First-principles data

At the PBE level, NdNi2P4 (No. 70) shows a ΔE_f of -0.71 eV per atom.
According to r²SCAN, monoclinic copper germanium sulfide has a ΔE_f of -0.43 eV per atom. When it is measured, the formation enthalpy is -214 kJ/mol, or -0.369 eV per atom (by electromotive force measurements).
According to PBEsol, cubic perovskite LaNiO3 has a ΔE_f of -2.22 eV per atom.
According to r2SCAN+rVV10, TaV2MoCN3 (No. 156) (remark: doubtful: it includes the strain energy of another functional's geometry) has a ΔE_f of -0.88 eV per atom.
At the LAK level, NaFeSn2O6 (No. 15) (remark: not the ground state; doubtful: it includes the strain energy of another functional's geometry) shows a ΔE_f of -1.86 eV per atom.
According to SevenNet-l3i5 (machine-learned potential), ZnSnO3 (zinc metastannate) (No. 62) has a ΔE_f of -1.48 eV per atom.
According to PET-OMat-S (machine-learned potential), Rb4AgCl5 (No. 71) has a ΔE_f of -1.75 eV per atom.
At the PBEsol level, YTaO4 (P-4m2) shows a ΔE_f of -3.18 eV per atom. In the lab, YTaO4 (M' monoclinic, P2/c) shows a formation enthalpy of -2067 kJ/mol (powder, 298 K, oxide melt solution calorimetry with literature oxide enthalpies).
At the PBE level, ZrSi3C3Sn (No. 156) (remark: doubtful: it includes the strain energy of another functional's geometry) shows a ΔE_f of 0.32 eV per atom.
According to PET-OMat-S (machine-learned potential), TiBrCl (No. 70) has a ΔE_f of -1.10 eV per atom.
According to PBEsol, HfZr2TiO8 (No. 38) has a ΔE_f of -3.40 eV per atom.
At the PBE+D3(BJ) level, RbCd2AsTe (I-4m2) (remark: doubtful: it includes the strain energy of another functional's geometry) shows a ΔE_f of -0.23 eV per atom.
At the PET-OMat-S (machine-learned potential) level, PdRuGeSi (No. 31) shows a ΔE_f of -0.46 eV per atom.
At the SevenNet-0 (machine-learned potential) level, griceite (lithium fluoride) shows a ΔE_f of -2.91 eV per atom. Experiment gives it a formation enthalpy of -146 kcal/mol (rock salt).
At the PW91 level, PtNi3Al4 (No. 146) shows a ΔE_f of -0.76 eV per atom.
According to PBEsol, B2 iron monosilicide has a ΔE_f of -0.64 eV per atom. Measurements on FeSi (FeSi type, P213) find a formation enthalpy of -19.2 kcal/mol, or -0.416 eV/atom.
According to rev-vdW-DF2, SnMgO2 (No. 99) has a ΔE_f of -1.93 eV per atom.
According to r²SCAN, ScAlN2 (P3m1) (remark: doubtful: it includes the strain energy of another functional's geometry) has a ΔE_f of -1.70 eV per atom.
According to PBEsol, LiGaSe2 (lithium gallium selenide) (No. 160) has a ΔE_f of -0.78 eV per atom.
According to PET-OMat-S (machine-learned potential), AuAgNi2In2 (No. 187) has a ΔE_f of 0.08 eV per atom.
According to PET-OMat-S (machine-learned potential), CoNiSi4 (No. 123) has a ΔE_f of -0.43 eV per atom.
According to PBE+D3(BJ), ZrSnSe4 (P2/m) has a ΔE_f of -0.79 eV per atom.
At the PBE level, Hf3Al3C5 (No. 194) shows a ΔE_f of -0.65 eV per atom.
At the MACE-MPA-0 (machine-learned potential) level, CrAl5 (No. 182) shows a ΔE_f of -0.05 eV per atom.
At the MACE-MPA-0 (machine-learned potential) level, HgCuSTe (No. 115) shows a ΔE_f of -0.12 eV per atom.
According to PBE+D3, Al3NP2 (No. 21) (remark: doubtful: it includes the strain energy of another functional's geometry) has a ΔE_f of -0.76 eV per atom.
According to PBEsol, NiTi2 (No. 225) has a ΔE_f of 0.06 eV per atom. Measurements on NiTi2 (Fd-3m) find a formation enthalpy of -83.68 kJ/mol (298 K).
At the MACE-MPA-0 (machine-learned potential) level, Cu3Ag3Sn2 (Pmm2) shows a ΔE_f of 0.06 eV per atom.
At the SevenNet-l3i5 (machine-learned potential) level, MoNbN2 (No. 187) shows a ΔE_f of -0.59 eV per atom.
At the r²SCAN level, Co2Cu (No. 140) (remark: doubtful: it includes the strain energy of another functional's geometry) shows a ΔE_f of 0.40 eV per atom.
At the MACE-MPA-0 (machine-learned potential) level, ZrGe3O8 (Cmmm) shows a ΔE_f of -2.13 eV per atom.
At the SevenNet-l3i5 (machine-learned potential) level, Ta3CN2 (Imm2) (Imm2 order with 50% unlike pairs) shows a ΔE_f of -0.87 eV per atom.